With GGA-PBE, we obtain for orthorhombic MoTiN (Imma, #74) (remark: doubtful: the average over energy may be far from the value at the Fermi level itself, and can even change the other way) a density of states within about 0.4 eV of the Fermi level of 0.594 states/eV per atom.
Calculations on monoclinic MoWGeSi3 (Cm, #8) (+2% biaxial strain in the (001) plane) with GGA-PBEsol yield a volume of 14 Å³/atom.
With GGA-PBE, we obtain for B2 AlCo (Pm-3m, #221) (remark: without LO-TO splitting) a top optical phonon of 326 cm-1.
Calculations on tetragonal WHfO5 (I4mm, #107) with MACE-MPA-0 (machine-learned potential) yield a volume of 20 Å³/atom.
Calculations on orthorhombic ReMo2TaS8 (Imm2, #44) with PBE+D3(BJ) yield an energy of formation of -1.0 eV/atom.
Calculations on trigonal HfSi3C3Sn (P3m1, #156) with rev-vdW-DF2 yield a volume of 14 Å³/atom.
Calculations on tetragonal GaInN2 (P-4m2, #115) (-1% biaxial strain in the (001) plane) with GFN1-xTB (tight binding) yield a volume of 15 Å³/atom.
Calculations on tetragonal GeSiS4 (I-4, #82) with PET-OMat-S (machine-learned potential) yield a shear modulus (Hill average) of 16.12 GPa, a Young's modulus (Hill average) of 38.87 GPa, an elastic constant C11 of 44.58 GPa, an elastic constant C12 of -0.85 GPa, an elastic constant C13 of 19.30 GPa and an elastic constant C33 of 37.51 GPa.
With RPBE, we obtain for bcc Fe (at 2 GPa) a volume of 12 Å³/atom. When Fe (Im-3m) at ambient pressure is measured, the volume is 11.64 Å³/atom (10 K, diffraction).
With GGA-PBEsol, we obtain for a two-dimensional structure of Ge2SSe (+2% biaxial strain in its plane) an electron affinity of 3.5 eV.
With GGA-PBEsol, we obtain for hexagonal RuSi (P63/mmc, #194) (started as wurtzite) a volume of 17 Å³/atom.
Calculations on orthorhombic Cd3SSe2 (Imm2, #44) with GGA-PBE yield a lattice constant a of 4.321 Å, a lattice constant b of 12.97 Å, a lattice constant c of 6.113 Å, a density of 5.110 g/cm³ and a mean distance to the nearest neighbour of 2.611 Å.
With r²SCAN, we obtain for InBNP (P3m1) a bulk modulus of 138 GPa.
Calculations on WMoO6 (Cmmm) with revTPSS (remark: doubtful: it includes the strain energy of another functional's geometry) yield an energy of formation of -1.8 eV/atom.
Calculations on a two-dimensional structure of MoWS3Se (+1.6% uniaxial strain in its plane, at right angles to a shortest lattice vector, other dimensions held) with GLLB-SC yield a mean electron mass of 0.37 m_e.
Calculations on orthorhombic Li2SiO3 (Cmc21, #36) (-2.4% biaxial strain in the (100) plane, other dimensions held) with LDA (remark: doubtful) yield a hole mass (harmonic mean over directions) of 2.142 m_e.